[PBEsol] AuBiCuSn [#156], (11-20) face, 8.9 Å film (remark: doubtful: it includes the strain energy of another functional's geometry): γ_surf = 0.71 J m⁻²
[PBEsol] rhombohedral BN, nanosheet, 1 layer: theoretical smallest direct gap = 4.582 eV; vs lab value: BN (hexagonal (layered), P63/mmc): smallest direct gap 6.42 eV (film, 300 K, photocurrent excitation spectroscopy)
[PBEsol] As2Nb [#12], (100) face, 12.1 Å film (remark: doubtful: it includes the strain energy of another functional's geometry): γ_surf = 1.67 J m⁻²
[MACE-MPA-0 (machine-learned potential)] PdPtS2 [#98]: bulk modulus B_0 = 108 GPa
[HSE06+D3(BJ)] AlAs, film with its surfaces parallel to the (110) planes, about 10 Å thick, with Sb for the outermost As: theoretical smallest direct gap = 1.716 eV
[revPBE+D3(BJ)] Al2PAs [R3m] (remark: doubtful: it includes the strain energy of another functional's geometry): formation energy from the elements = -0.44 eV/atom
[PBEsol] cuprite (Cu2O), (111) face, 4.9 Å film: mean NN distance = 1.819 angstrom, slab thickness d between the centres of the outermost atoms = 3.897 angstrom, minimum interatomic distance = 1.798 angstrom
[optB88-vdW] GeO8Si3 [#5], Ga atom occupying a Si lattice site (site 1 of 2), 1 in 12: total spin magnetic moment of the cell = 1 μ_B, largest atomic spin magnetic moment = 0.192 μ_B
[r2SCAN] BaCO3 [C2/m], B substituting for C, 25% B (remark: doubtful): total spin magnetic moment of the cell = 1 μ_B, largest atomic spin magnetic moment = 0.312 μ_B
[PBEsol] Al2InGa3Sb6 [P31m], (10-10) surface, 19.7 Å film: electron affinity = 4.02 eV
[SevenNet-0 (machine-learned potential)] AgTeTl [#62]: atomic volume = 29.0 Å^3/atom; vs lab value: volume 27.44 Å³/atom (diffraction)
[rSCAN] lonsdaleite Ge, (0001) face, 13.2 Å film, hydrogen-capped: E_vac − E_VBM = 4.38 eV